Pt5Rh (C2/m)
functional: PET-MAD-S 1.6 (machine-learned potential)
shear modulus (Hill average): 51.58 GPa
Young's modulus (Hill average): 143.6 GPa
Poisson's ratio (Hill average): 0.392
longitudinal speed of sound in a polycrystal: 3.840 km/s
transverse speed of sound in a polycrystal: 1.617 km/s
elastic Debye temperature: 220.1 K

In2MgS2SeTe (P1)
functional: PBEsol
remark: doubtful
static dielectric constant: 10.2

AlPt3Sc2 (R-3m)
functional: HSE06
volume: 16.9 Å³ per atom

Sb4S5 (P21)
functional: HSE06+D3(BJ)
computed smallest direct gap: 2.215 eV

S3Se (P1)
functional: HSE06+D3
volume: 29.3 Å³ per atom

C2Ge3Si6Sn (Fmm2)
functional: MS-PBEl
hole mass (harmonic mean over directions): 0.379 m_e

Fe5Ni (P4/mmm), -3% uniaxial deformation along [001]
functional: r2SCAN
remark: not the ground state
mean transverse strain: 1.261 %

CuNbO3 (C2/m)
functional: r2SCAN
formation energy: -2.15 eV per atom

Cd2MgS2Te (P3m1), biaxially strained by +4.5% in the (0001) plane
functional: HSE06
strain normal to the (0001) plane: -3.292 %

Ge4Hf4NiPt3 (R3m)
functional: PBEsol
electron effective mass: 1.10 electron masses

Al2GaIn3P6 (Pmm2)
functional: PBEsol
hole mass (harmonic mean over directions): 0.221 m_e
shear modulus (Hill average): 38.87 GPa
Young's modulus (Hill average): 99.62 GPa
Poisson's ratio (Hill average): 0.281
Vickers hardness (empirical estimate): 5.870 GPa

BBeGa (F-43m)
functional: SevenNet-l3i5 (machine-learned potential)
bulk modulus: 204 GPa

TiSTe (R-3m)
functional: vdW-DF-cx
remark: doubtful: it includes the strain energy of another functional's geometry
formation energy: -1.22 eV per atom

10H-SZn (P6_3mc), biaxially strained by -0.75% in the (11-20) plane
functional: DD-r2SCANH
computed band gap: 3.99 eV
observed: unstrained SZn (phase not stated): band gap 3.7 eV (298 K)

LuMo5 (P4/mmm), +1% uniaxial deformation along [100]
functional: HSE12+SOC
computed band gap: 0.00 eV

SrRu2O6 (P-31m), -1.6% biaxial strain in the (10-10) plane
functional: PET-MAD-S 1.6 (machine-learned potential)
remark: without LO-TO splitting
highest zone-center phonon: 656 cm⁻¹
observed: unstrained SrRu2O6 (layered hexagonal, Ru honeycomb, P-31m): highest zone-centre phonon 632.5 cm⁻¹ (powder, 300 K, polarized Raman)

AsGa2Sb (Cm), +1.5% uniaxial deformation along [100]
functional: CAM-B3LYP
computed band gap: 2.95 eV
observed: unstrained GaAs0.5Sb0.5 (alloy, F-43m): band gap 0.81 eV

CdMg3S3Se (Cm)
functional: r2SCAN+D3(BJ)
electron effective mass: 0.24 electron masses

O6SbScSr2 (C2/m)
functional: PBEsol
remark: doubtful
hole mass (harmonic mean over directions): 1.955 m_e

B3N2P (I-4m2), -2.4% uniaxial deformation along [110]
functional: r2SCAN
volume: 7.6 Å³ per atom

BaNi2P2 (I4/mmm), external pressure of 3 GPa
functional: HSE06
computed band gap: 0.00 eV
observed: BaNi2P2 (122 type, I4/mmm) at ambient pressure: band gap 0 eV (a metal, no gap)

PbSSeSn (R3m), biaxially strained by +0.8% in the (0001) plane
functional: PBE0-1/3
volume: 27.0 Å³ per atom

MgCu2B2 (I4/mmm)
functional: r2SCAN+rVV10
density of states within about 0.2 eV of the Fermi level: 0.325 states/eV per atom

HgMg3S4 (Cmmm)
functional: PET-OMat-S (machine-learned potential)
bulk modulus: 73 GPa